First-principles data

Task: estimate the PBE+D3(BJ) result for Mo3ReS8 (space group Imm2).
Answer: cell volume per atom 17.2 A^3/atom

Task: estimate the GW (G₀W₀@PBE) result for AlB2N3 (space group P3m1).
Answer: theoretical smallest valence-to-conduction band gap at the same k-point 6.458 eV

Task: estimate the PBE result for NiAl2In (space group P2/m) (+2.4% biaxial strain in the (001) plane).
Answer: cell volume per atom 17.5 A^3/atom

Q: What does PBE give for a two-dimensional (2D) nanosheet of As2Se3 (+1.2% uniaxial strain in its plane, at right angles to a shortest lattice vector)?
A: The conduction band minimum below the vacuum level is 4.52 eV.

Task: estimate the MACE-MPA-0 (machine-learned potential) result for IrPdSi2 (space group Pmc21).
Answer: formation energy per atom -0.62 eV per atom

Q: What does PET-MAD-S 1.6+D3(BJ) (machine-learned potential) give for GaAl3N4 (space group Pm)?
A: The cell volume per atom is 10.6 A^3/atom.

Task: estimate the PBEsol result for In2GaAlN4 (space group P1) (P1 order with 67% unlike pairs).
Answer: cell volume per atom 13.1 A^3/atom

Task: estimate the MACE-MPA-0 (machine-learned potential) result for cubic ZrN.
Answer: Hill-averaged shear modulus G_H 127.1 GPa, E_Hill 326.0 GPa, single-crystal elastic constant C11 482.6 GPa, single-crystal elastic constant C12 133.6 GPa, single-crystal elastic constant C44 102.5 GPa and Poisson's ratio (Hill) 0.283
In experiments on it, the shear modulus is 153 GPa (rock salt, average shear modulus), the Young's modulus is 510 GPa (fcc), the C11 is 471 GPa (rock salt), the C12 is 88 GPa (rock salt), the C44 is 138 GPa (295 K, neutron scattering) and the Poisson's ratio is 0.26.